{"formula": "cubic silicon(IV) iodide", "sg": "Pa3̄, No. 205", "xc": "B3LYP", "remark": "it relaxed far from the starting structure", "lattice constant a [Å]": 20.001, "measured": "a = 11.99 Å (cubic, X-ray diffraction)"}
{"formula": "hexagonal Zr₅Sn₃", "sg": "P6₃/mcm, No. 193", "xc": "r2SCAN+D4", "lattice constant a [Å]": 8.506, "lattice constant c [Å]": 5.782, "measured": "a = 8.461 Å (Mn5Si3 type)"}
{"formula": "monoclinic BGSe", "sg": "Pc, No. 7", "xc": "r2SCANh", "lattice constant a [Å]": 7.680, "lattice constant b [Å]": 6.572, "lattice constant c [Å]": 14.862, "cell angle β [degrees]": 120.91, "measured": "a = 7.625, b = 6.511, c = 14.702 Å (X-ray diffraction, on the paper's own axes)"}
{"formula": "orthorhombic YFeO3", "sg": "Pnma", "xc": "HSE06+D3", "lattice constant a [Å]": 5.555, "lattice constant b [Å]": 7.547, "lattice constant c [Å]": 5.236, "measured": "a = 5.603, b = 7.641, c = 5.296 Å (powder XRD, on the paper's own axes)"}
{"formula": "cubic titanium(IV) bromide", "sg": "Pa3̄, No. 205", "xc": "PBEsol", "lattice constant a [Å]": 11.401, "measured": "a = 11.258 Å (diffraction)"}
{"formula": "Heusler Ni₂TiIn", "xc": "B3LYP", "lattice constant a [Å]": 6.141, "measured": "a = 6.098 Å (X-ray diffraction)"}
{"formula": "anatase titanium(IV) oxide", "sg": "I4₁/amd, No. 141", "xc": "BEEF-vdW", "lattice constant a [Å]": 3.811, "lattice constant c [Å]": 9.716, "measured": "a = 3.8, c = 9.5 Å (anatase)"}
{"formula": "orthorhombic NbSbO₄", "sg": "Pna2₁, No. 33", "xc": "r2SCAN+rVV10", "lattice constant a [Å]": 5.534, "lattice constant b [Å]": 4.885, "lattice constant c [Å]": 11.857, "measured": "a = 5.557, b = 4.932, c = 11.795 Å (diffraction, on the paper's own axes)"}
{"formula": "NaSc(SeO3)2", "sg": "Pnma", "xc": "PBE0", "lattice constant a [Å]": 12.909, "lattice constant b [Å]": 5.489, "lattice constant c [Å]": 8.206, "measured": "a = 12.807, b = 5.465, c = 8.141 Å (298 K, diffraction, on the paper's own axes)"}
{"formula": "orthorhombic GdScS₃", "sg": "Pnma, No. 62", "xc": "PBE", "lattice constant a [Å]": 7.067, "lattice constant b [Å]": 9.547, "measured": "a = 7.036, b = 9.457, c = 6.383 Å (diffraction, on the paper's own axes)"}
{"formula": "cubic lutetium(III) nitride", "sg": "Fm3̄m, No. 225", "xc": "r²SCAN", "lattice constant a [Å]": 4.737, "measured": "a = 4.74 Å (B1)"}
{"formula": "alamosite (lead(II) metasilicate)", "xc": "LAK", "lattice constant a [Å]": 11.287, "lattice constant b [Å]": 7.121, "lattice constant c [Å]": 13.120, "cell angle β [degrees]": 119.56, "measured": "a = 11.195, b = 7.037 Å (single crystal, single-crystal X-ray diffraction, on the paper's own axes)"}